Simulation summary

lead metastannate (PbSnO3) (Pnma, No. 62)
functional: HSE06@PBE
theoretical band gap Eg: 2.66 eV
experiment: PbSnO3 (Fd-3m): band gap = 2.8 eV (powder, UV-vis diffuse reflectance)

Si5GeN8 (Pm), +1.5% biaxial strain in the (001) plane
functional: PBE
lattice parameter a: 7.834 Å
lattice constant b: 2.999 Å
unit cell dimension c: 7.708 Å
calculated density: 3.458 g cm⁻³
mean distance to the closest neighbouring atom: 1.756 Å
shortest Si–neighbor distance in the first coordination shell: 1.726 Å

GeSiN2O (Cc, No. 9), [010] axis strained uniaxially by -1%
functional: GLLB-SC
remark: doubtful
hole effective mass mh* harmonically averaged over directions: 2.079 m_0

TiTaW2Mo4 (R-3m), -0.5% biaxial strain in the (0001) plane
functional: EAM (force field)
V/N: 16.2 Å³/atom

VNb4C2N3 (P-6m2, No. 187)
functional: PBEsol
DOS near EF (about ±0.2 eV): 0.489 states/eV per atom

LiBaCl3 (Pm-3m)
functional: PBE+D4
Poisson's ratio from the Hill-averaged bulk and shear moduli: 0.247
polycrystalline longitudinal sound velocity: 4.272 km/s
transverse sound velocity vt of the polycrystalline aggregate: 2.476 km/s
Debye temperature from elastic constants: 288.2 K

Ti3VSi3Ge (Pm, No. 6)
functional: optB86b-vdW
theoretical band gap Eg: 0.00 eV

ZrTiO4 (P2/c), +2% biaxial strain in the (010) plane, other dimensions held
functional: HSE06
theoretical minimum vertical band gap: 4.383 eV
experiment: unstrained ZrTiO4 (alloy, Pbcn): band gap = 3.65 eV (diffuse reflectance at room temperature)